DFT results

| compound | space group | system | functional | volume [Å³ per atom] | measured |
|---|---|---|---|---|---|
| AgAl | P6<sub>3</sub>/mmc | - | rev-vdW-DF2 | 17.1 | AgAl (R-3m): volume = 17.18 Å³/atom (diffraction) |
| TaMo | Pm-3m | - | DFT-r2SCAN | 16.6 | - |
| B2 ScAg | Pm-3m | - | PET-OMAD-S (machine-learned potential) | 19.3 | volume = 19.86 Å³/atom (diffraction) |
| ZrPd<sub>2</sub> | I4/mmm | - | DFT-PBEsol | 16.7 | - |
| RhAl<sub>3</sub> | Pm-3m | - | DFT-PBE | 14.5 | - |
| hexagonal lanthanum oxide | P-3m1 | at 10 GPa | PET-MAD-S 1.6 (machine-learned potential) | 15.1 | La2O3 (Ia-3) at ambient pressure: volume = 18.62 Å³/atom (diffraction) |
| GaAl<sub>2</sub>P<sub>3</sub> | Imm2 | - | PET-OMAD-S+D3(BJ) (machine-learned potential) | 19.8 | - |
| HfNiSi | F-43m | - | DFT-PBEsol | 15.6 | - |
| InBN<sub>2</sub> | P-4m2 | - | DFT-PBEsol | 9.9 | - |
| hcp Mg | P63/mmc | - | DFT-PBEsol | 22.5 | volume = 23.24 Å³/atom (diffraction) |
| SrMg<sub>3</sub>O<sub>4</sub> | Pm-3m | - | PET-OMAD-S+D3(BJ) (machine-learned potential) | 11.5 | - |
| wurtzite zinc sulfide | - | - | PET-MAD-S 1.6+D3(BJ) (machine-learned potential) | 19.3 | volume = 19.81 Å³/atom (diffraction) |
| Al2PAs | P3m1 | - | PET-OMAD-S (machine-learned potential) | 21.6 | - |
| HfSiC<sub>2</sub> | P-4m2 | under biaxial strain of +0.75% in the (001) plane | DFT-r2SCAN | 13.2 | - |
| 2H-silicon | - | at 2 GPa | PET-OMat-S (machine-learned potential) | 20.0 | Si (Fd-3m) at ambient pressure: volume = 20.02 Å³/atom (diffraction) |
| CuAu-ordered GaAlN<sub>2</sub> | - | - | PET-MAD-S 1.6 (machine-learned potential) | 10.9 | - |
| Cs<sub>3</sub>KBr<sub>4</sub> | Pm-3m | - | PET-OMAD-S (machine-learned potential) | 44.2 | - |
| A15 Mo<sub>3</sub>Al | Pm-3n | at 3 GPa | EAM (force field) | 16.2 | - |
| Zn<sub>2</sub>SeO | P-4m2 | - | PET-OMAD-S (machine-learned potential) | 16.4 | - |
| hexagonal close-packed yttrium | - | - | DFT-PBE | 32.7 | volume = 33.79 Å³/atom (diffraction) |
| Sr<sub>2</sub>ZnN<sub>2</sub> | I4/mmm | - | MACE-MPA-0 (machine-learned potential) | 19.4 | volume = 19.24 Å³/atom (diffraction) |
| Nb<sub>2</sub>IrCu | Pmm2 | - | DFT-PBEsol | 15.1 | - |
| In<sub>4</sub>P<sub>3</sub>Bi | P-43m | - | MS2 | 28.4 | - |
| Pt2Al3 | P-3m1 | - | DFT-PBE | 16.3 | - |